Task: estimate the derived from a Pourbaix diagram (r2SCAN+U, with tabulated energies of ions and oxides) result for triclinic Mn2Nb2O9 [P1].
Answer: highest energy above the Pourbaix hull per Mn atom at pH 0 for potentials from 1.23 to 1.8 V 0.93 eV

Q: What does DFT (PBE) give for cubic MnIn3As4 [P-43m]?
A: The largest atomic magnetic moment is 3.61 μB, the Js is 0.21 T, the abs(P(EF)) is 100 % and the lowest energy among non-FM spin configurations, referenced to FM is 19 meV per magnetic atom.

Task: estimate the r2SCAN+U+rVV10 result for Cu2MnBr6 [C2/m] (remark: the magnetic order is undecided).
Answer: magnetic moment 0.33 μB/atom

Q: What does r2SCAN+D4 give for tetragonal ArCuF [P4/nmm]?
A: The magnetic moment is 0.00 μB/atom.